Computed values

We ran r²SCAN+rVV10 on K2AgCuCl4 (#74) and found that its formation energy per atom is -1.4 eV/atom.
Experimentally, ZnS (P63mc) has a hole mass of 0.49 m_e (in the basal plane, top). Experimentally, ZnS (wurtzite, P63mc) has a hole mass of 1.4 m_e (along c, top valence band (Γ9), approximate). We ran DFT (r2SCAN) on 54R-ZnS (R3m) and found that its ab-plane hole mass is 1.1 m_0 and its m*h,∥c is 3.0 m_0.
When La2Cu2Al (#15) is calculated with DFT (r2SCAN), the bare intraband plasma frequency ħω_p is 2.74 eV, the minimum unscreened plasma energy over polarizations is 2.49 eV, the energy of the lowest plasmon mode is 11.89 eV, the localized surface plasmon resonance quality factor −ε1/ε2 at 633 nm is 0.50, the fraction of incident sunlight absorbed by an opaque specimen is 36 % and the visible transmittance T_vis at a film thickness of 10 nm is 26 %.
We ran DFT (r2SCAN) on Ti4Fe3Pd (#123) and found that its bare intraband plasma frequency ħω_p is 4.96 eV, its minimum unscreened plasma energy over polarizations is 4.88 eV, its energy of the lowest plasmon mode is 14.20 eV, its localized surface plasmon resonance quality factor −ε1/ε2 at 633 nm is 0.13, its fraction of incident sunlight absorbed by an opaque specimen is 42 % and its visible transmittance T_vis at a film thickness of 10 nm is 26 %.
We ran r²SCAN+rVV10 on C5H14Cl4N3Sb (#2) and found that its calculated Eg^dir (with SOC) is 3.79 eV.
When CaIn4Sn (#63) is calculated with DFT (r2SCAN), the N(EF) including spin-orbit coupling is 0.46 per eV per atom.
We ran DFT (r2SCAN) on Cu3Rh3S8 (R-3m) and found that its average imaginary part of the interband relative permittivity (800–2500 nm) is 15.
When Ba2PdIn3 (#8) is calculated with DFT (r2SCAN), the Im ε_inter at ħω = 3 eV is 12 and the Im ε_inter at ħω = 5 eV is 4.6.
When LiAgCeCl6 (P-31c) is calculated with r²SCAN+rVV10, the splitting of the top two valence bands is 0.00 eV.
When Rb3TlPa2Se6 (C2/m) is calculated with r²SCAN+rVV10, the magnetization M is 0.0 μB/atom.
We ran DFT (r2SCAN) on Ba2Ca(VO)2(PO4)4 (#7) and found that its mean net atomic charge of Ba from Bader analysis is 1.73 e, its mean net atomic charge of Ca from Bader analysis is 1.65 e, its mean net atomic charge of V from Bader analysis is 2.34 e, its mean net atomic charge of P from Bader analysis is 3.86 e and its mean net atomic charge of O from Bader analysis is -1.40 e.
We ran DFT (r2SCAN) on LiAlCr4S8 (#216) and found that its number of 3p electrons per aluminum atom in filled states is 1.5, its number of 3d electrons per chromium atom in filled states is 4.7, its mean energy of the filled chromium 3d states measured from the valence band edge is -1.84 eV, its number of 3p electrons per sulfur atom in filled states is 4.8 and its mean energy of the filled sulfur 3p states measured from the valence band edge is -2.71 eV.
When Ag6Ga (R-3) is calculated with DFT (r2SCAN), the mean net atomic charge of Ag from Bader analysis is -0.04 e and the mean net atomic charge of Ga from Bader analysis is 0.23 e.
When NiAlAs (#216) is calculated with DFT (r2SCAN), the lightness (L*) is 73, the CIELAB a* is 3, the CIELAB b* is -6 and the chroma C* is 6.
We ran DFT (r2SCAN) on SrAlSi (P-6m2) and found that its shortest Al–Si bond length is 2.46 Å, its shortest Sr–Al bond length is 3.38 Å and its shortest Sr–Si bond length is 3.38 Å.
We ran DFT (r2SCAN) on La3Ta2P2N4 (I4/mmm) and found that its atomic volume is 17 Å³ per atom.